scandium trifluoride in Pm-3m, no. 221 was studied in r2SCAN+rVV10, where its cell volume per atom equals 16.3 Å^3/atom. In the lab, ScF3 (Pm-3m) shows a volume of 16.15 Å³/atom (300 K, diffraction).
PdHgSe<sub>2</sub> in C2/m, no. 12 was studied in vdW-DF-cx, where its cell volume per atom equals 22.6 Å^3/atom.
La2TeI4 in C2/c (no spin) was studied in r2SCAN+D4, where its cell volume per atom equals 38.1 Å^3/atom.
alpha-Cu<sub>2</sub>BaS<sub>2</sub> was studied in r2SCAN, where its cell volume per atom equals 19.3 Å^3/atom. When it is measured, the volume is 19.67 Å³/atom (diffraction).
Bi<sub>2</sub>PbSe<sub>4</sub> in R-3m, no. 166 was studied in PBE, where its cell volume per atom equals 31.4 Å^3/atom.
V<sub>3</sub>O<sub>6</sub>H in Cm, no. 8 was studied in r2SCAN, where its cell volume per atom equals 8.9 Å^3/atom.
Bi<sub>4</sub>SrTe<sub>4</sub> in P-3m1, no. 164 was studied in r2SCAN+rVV10, where its cell volume per atom equals 35.5 Å^3/atom.
Within PBE, TaBe2 in Fd-3m is found to have a cell volume per atom of 11.6 Å^3/atom.
Within r2SCAN, Ni<sub>2</sub>Cu<sub>5</sub>O<sub>7</sub> in P1, no. 1 is found to have a cell volume per atom of 9.7 Å^3/atom.
V<sub>3</sub>Sc<sub>2</sub>Na<sub>3</sub>O<sub>12</sub> in Ia-3d, no. 230 was studied in r2SCAN, where its cell volume per atom equals 12.4 Å^3/atom.
KSm$_2$AuO$_5$ in P4/mbm, no. 127 (spin polarisation off) was studied in PBE, where its cell volume per atom equals 15.1 Å^3/atom.
Pd<sub>2</sub>Li<sub>5</sub> in Ibam, no. 72 was studied in r2SCAN, where its cell volume per atom equals 15.2 Å^3/atom.
CaPtO3 in R-3 was studied in r2SCAN+U, where its cell volume per atom equals 12.7 Å^3/atom. When CaPtO3 (Cmcm) is measured, the volume is 11.40 Å³/atom (diffraction).
Within r2SCAN, FeMnLa<sub>2</sub>Si<sub>4</sub> in Amm2, no. 38 is found to have a cell volume per atom of 19.1 Å^3/atom.
lanthanum cobalt oxide in Pnma, no. 62 (no spin) was studied in r2SCAN+U, where its cell volume per atom equals 11.1 Å^3/atom. Experimentally, LaCoO3 (Pm-3m) has a volume of 11.15 Å³/atom (diffraction).
Within r2SCAN, LiCa2Ir in Fm-3m is found to have a cell volume per atom of 21.8 Å^3/atom.
Within r2SCAN, Ni2Be2Si in P-4c2 is found to have a cell volume per atom of 10.5 Å^3/atom.
Within r2SCAN+rVV10, V<sub>2</sub>NaO<sub>2</sub>F<sub>5</sub> in I4/mmm, no. 139 is found to have a cell volume per atom of 11.5 Å^3/atom.
RhTeI in P3m1 was studied in rev-vdW-DF2, where its cell volume per atom equals 27.3 Å^3/atom.
Within r2SCAN+rVV10, ordered Cd<sub>0.5</sub>Zn<sub>0.5</sub>Cl<sub>2</sub> in Pc, no. 7 is found to have a cell volume per atom of 25.0 Å^3/atom.
PbCu2O4 in I41/a was studied in PBE, where its cell volume per atom equals 12.4 Å^3/atom.
Within r2SCAN+rVV10, SnTiS<sub>3</sub> in R-3, no. 148 is found to have a cell volume per atom of 21.9 Å^3/atom.
Os<sub>3</sub>Te<sub>8</sub> in R-3, no. 148 was studied in r2SCAN, where its cell volume per atom equals 25.0 Å^3/atom.
Within r2SCAN+rVV10, Pt<sub>2</sub>CaO<sub>4</sub> in P4<sub>2</sub>/mmc, no. 131 is found to have a cell volume per atom of 12.9 Å^3/atom.
MgLaSi<sub>2</sub> in I4<sub>1</sub>/amd, no. 141 was studied in r2SCAN, where its cell volume per atom equals 21.6 Å^3/atom.
K2ZrP2 in Ibam was studied in PBE, where its cell volume per atom equals 32.6 Å^3/atom.
Tl<sub>2</sub>CO<sub>3</sub>·H<sub>2</sub>O in P1, no. 1 was studied in r2SCAN, where its cell volume per atom equals 15.4 Å^3/atom.
Within r2SCAN, SnPb<sub>2</sub>Sm in P4/mmm, no. 123 is found to have a cell volume per atom of 28.3 Å^3/atom.
Within r2SCAN+U+rVV10, Ga<sub>2</sub>Mn<sub>5</sub>Cl<sub>12</sub> in Pm, no. 6 is found to have a cell volume per atom of 24.8 Å^3/atom.
Within PBE, Hf3B2N2 in R-3m is found to have a cell volume per atom of 11.0 Å^3/atom.
BeNiMn<sub>2</sub> in Pmma, no. 51 (no spin) was studied in r2SCAN+rVV10, where its cell volume per atom equals 9.6 Å^3/atom.
Within r2SCAN, Al<sub>2</sub>NiLa in Pnma, no. 62 is found to have a cell volume per atom of 19.3 Å^3/atom.